Computed values

According to r²SCAN, Hf2TiVO8 in Cm, #8 (+2% biaxial strain in the (100) plane) has a V/N of 13.3 Å³/atom.

According to PBE, Ti3VO8 in C2/m, #12 has a net magnetization of 0.08 Bohr magnetons per atom.

According to PBE, a sheet of BN (-1% biaxial strain in its plane) has an electron affinity of 1.17 eV.

At the HSE06@PBE level, a sheet of MoS2 (-1.6% uniaxial strain in its plane, at right angles to a shortest lattice vector) shows a calculated Eg (direct) of 2.474 eV.

According to PBE, a sheet of PbBr2 has a formation enthalpy of -1.04 eV/atom.

At the HSEsol level, Fe2Se3O9 in P6_3/m, #176 (+3% uniaxial strain along [0001]) (remark: not the ground state) shows a maximum spin magnetic moment on a single atom of 4.220 Bohr magnetons.

According to AM05, Zr4Cr3N7 in C2/m has a mean density of states in a window of roughly ±0.4 eV centred on EF of 0.362 states/eV per atom, a spin polarization ratio near the Fermi energy of 3.66 % and a maximum spin magnetic moment on a single atom of 2.242 Bohr magnetons.

According to PET-MAD-S 1.6 (machine-learned potential), Cd4SSe2Te in Pm (-2% biaxial strain in the (001) plane) has a V/N of 28.9 Å³/atom.

At the PBEsol level, Ba2TiSbS6 in P-3m1, #164 (remark: without LO-TO splitting) shows a highest Γ-point phonon frequency of 353 cm^-1.

According to PBE, NbNO in I4_1md, #109 (+2% uniaxial strain along [110], other dimensions held) has a mean NN distance of 1.943 angstrom, a shortest Nb nearest-neighbour distance of 1.919 angstrom and a largest Nb–ligand distance in the first coordination shell of 2.100 angstrom.

According to r²SCAN, Be2ZnCdO4 in Pm (-1.5% uniaxial strain along [100]) has a calculated Eg of 2.00 eV.

According to r²SCAN+rVV10, scheelite-type NaLaW2O8 in I-4, #82 (+2% uniaxial strain along [001]) has a directionally averaged hole effective mass (harmonic mean) of 2.513 m0.

At the PBE0@PBE level, ordered ZnSn0.5Si0.5O3 in R3, #146 shows a calculated Eg (direct) of 5.107 eV.

At the r²SCAN level, KSrCO3F in P-6m2, #187 (+4.5% uniaxial strain along [0001], other dimensions held) shows a calculated Eg of 4.56 eV. Experimentally, unstrained KSrCO3F (P-6m2) has an optical gap of 6.36 eV (single crystal, UV transmission cut-off wavelength).

At the GFN1-xTB (tight binding) level, ZrSi5N8 in I-4 shows an elastic stiffness c33 of 242.0 GPa, an elastic stiffness c44 of 74.97 GPa, a Poisson's ratio νH in the Hill approximation of 0.361, an isotropic aggregate VP of 8.600 km s⁻¹, a transverse acoustic velocity vT in polycrystalline form of 4.007 km s⁻¹ and a Debye temperature from elastic constants of 603.6 K.

At the LDA level, CuScI3Br in Cm (remark: doubtful: the gap is so narrow that the bands may be inverted) shows a directionally averaged hole effective mass (harmonic mean) of 0.667 m0.